Computed values

Compound; Symmetry; Case; Theory; Remark; Result; observed
cubic spinel cadmium indate; -; Pb-on-In substitution, 1 in 8; DFT-PBEsol; doubtful: it includes the strain energy of another functional's geometry; substitution energy 2.01 eV; -
BiSbSeTe2; Pm; sheet, 2 layers; HSE06@PBE; doubtful; ionization potential 5.51 eV; -
cadmium sulfide (CdS); P63/mmc, no. 194; (11-20)-oriented surface, 3.8 Å film; vdW-DF-cx; -; electron affinity 4.58 eV; CdS (P63mc): electron affinity = 4.8 eV (single crystal, photoemission)
FeCu3; P4/mmm; (110) surface, 7.2 Å film; DFT (LDA); -; net moment 0.68 μB per atom; -
ThCr2Si2-type LaIr2Si2(100) surface; -; 4.1 Å film; vdW-DF-cx; -; density of states within about 0.2 eV of the Fermi level 0.720 states/eV per atom; -
SnGe3SSe3; R3m; -; TPSS; -; "calculated widest gap near the Fermi level 0.207 eV; calculated gap between filled and empty levels 0.207 eV"; -
SnPtS4; C2/m; sheet, 1 layer; DFT (LDA); -; cleavage energy 0.31 J/m²; -
LaY3Ta2Nb2O16; C2; -; hybrid DFT (HSE06); doubtful: it includes the strain energy of another functional's geometry; energy of mixing from La2TaNbO8 and Y2TaNbO8 in the C2 structure 9.658 meV/atom; -
ScInN2(100) surface; C2/m, no. 12; 9.7 Å film; PET-OMat-S+D3(BJ) (machine-learned potential); -; surface energy 2.35 J/m²; -
SrMn2O4; C2/c, no. 15; Zn-on-Mn substitution (site 1 of 2), 1 in 8; DFT-PBE; -; "lattice constant a 8.649 Å; lattice constant b 9.874 Å; lattice constant c 6.050 Å; mean distance from the doped site to its 4 nearest neighbours 2.007 Å; change in volume per atom 0.347 %"; -
SnPb2Mg3Se6(010) surface; C2/m, no. 12; 18.5 Å film; DFT-PBE; -; ionization potential 4.08 eV; -
Sn2S3Te; Pmc21; -; DFT (LDA); -; energy of formation -0.45 eV per atom; -